DFT results

AgRh2Zn3 (P4/mmm, tetragonal) by AM05 => formation energy from the elements -0.31 eV per atom
AgCuPd2Sn8 (I4/mmm, tetragonal) by rev-vdW-DF2 => average volume per atom 24.8 Å^3/atom
ClH2HgN (Pmma, orthorhombic), under uniaxial strain of -0.5% in the [010] direction by MACE-MPA-0+D3(BJ) (machine-learned potential) => strain energy 0.030 meV per atom, σ (uniaxial, tension positive) -0.123 GPa
ordered AgCl0.75Br0.25 (I-42m, tetragonal), uniaxial [001] strain of +1.5%, laterally clamped by HISS => theoretical VBM–CBM gap 3.25 eV
Ba2Br5SbSr2 (Immm, orthorhombic) by revM06 (remark: doubtful: it includes the strain energy of another functional's geometry) => mixing enthalpy with respect to C2/m Sr4SbBr5 and C2/m Ba4SbBr5 -27.50 meV per atom
cadmium metatantalate (CdTa2O6) (Imm2, orthorhombic) by PBEsol => harmonic average of the effective mass of holes over crystal directions 1.928 m_e, Voigt–Reuss–Hill shear modulus 85.68 GPa, Young's modulus (Voigt–Reuss–Hill average) 221.8 GPa, VRH Poisson's ratio 0.294, longitudinal wave velocity of the polycrystalline aggregate 5.977 km s⁻¹
Cl5ORb2W (I4mm, tetragonal), under uniaxial strain of -0.75% in the [001] direction by r²SCAN => ⟨ε⊥⟩ 0.240 %
AgCdTa (P4/nmm, tetragonal) by PBEsol => density of electronic states g(E) within roughly 0.2 eV on either side of the Fermi level 0.641 states/eV per atom, Drude plasma energy ħω_p averaged over directions 5.154 eV, unscreened plasma energy in the basal plane 5.807 eV, intraband plasma energy for polarisation parallel to the c axis 3.499 eV, orientationally averaged ρλ figure of merit 11.12 10⁻¹⁶ Ω m², in-plane ρλ product 9.004 10⁻¹⁶ Ω m²
La2CoRhSi6 (Amm2) by HSE06 => theoretical VBM–CBM gap 0.00 eV
Ga2TaTi4V (I4/mmm, tetragonal), +2% (001) biaxial strain by PBEsol => average volume per atom 15.6 Å^3/atom
P2PtSr (P2/m, monoclinic) by HSE06 => density of electronic states g(E) within roughly 0.2 eV on either side of the Fermi level 0.066 states/eV per atom, Voigt–Reuss–Hill shear modulus 42.16 GPa, Young's modulus (Voigt–Reuss–Hill average) 107.2 GPa, VRH Poisson's ratio 0.271, longitudinal wave velocity of the polycrystalline aggregate 4.510 km s⁻¹, polycrystalline shear wave velocity 2.529 km s⁻¹
Ag2CdSe3SiTe (Cm, monoclinic) by HSE06 => formation energy from the elements -0.42 eV per atom
Hg2S3SeZn2 (P1, triclinic), cell parameters taken from Zn2Cd2SeS3 by HSE06 => theoretical VBM–CBM gap 1.30 eV
I2Li5N (Immm, orthorhombic) by r²SCAN => CBM effective mass 0.44 m_e
AsBaISr (R3m, rhombohedral), +1.6% (11-20) biaxial strain by PBEsol => average volume per atom 38.4 Å^3/atom
Cu2Ga2SSe3 (C2) by HSE06 => theoretical VBM–CBM gap 1.57 eV [experiment: CuGaS0.5Se1.5 (alloy, I-42d): band gap = 1.87 eV (experimental value quoted from Samanta)]
YScCS (R3m) by PET-OMat-S (machine-learned potential) => minimum optical phonon frequency ω_min at the Γ point (imaginary modes negative) 160.6 1/cm
Ag4CaCd (F-43m, cubic) by PBEsol => ρ(300 K) 14.2 uOhm cm
BiLaNa2S4 (P2/m, monoclinic), under uniaxial strain of +1% in the [100] direction by PBEsol (remark: without LO-TO splitting) => ω_max(Γ) 257 1/cm
Al2InN5Sc2 (C2/m, monoclinic), ε_biax = +2% in the (001) plane, all other strains zero by mTASK => theoretical Eg^dir 3.052 eV
GaInS6Sb2 (R3, rhombohedral) by PBEsol => formation energy from the elements -0.39 eV per atom
CrTa2Ti (P4/mmm, tetragonal) by MS1 => average volume per atom 15.9 Å^3/atom
K2RbSc3Se6 (Cm, monoclinic) by r²SCAN => ρ_calc 3.991 g/cm³, mean NN distance 2.870 Å, lattice parameter a 6.910 Å, unit-cell edge length b 11.97 Å, lattice parameter c 8.106 Å, lattice parameter β (conventional cell) 106.5 degrees
B2Rh2Zn (I4/mmm, tetragonal) by HISS+SOC => theoretical VBM–CBM gap 0.00 eV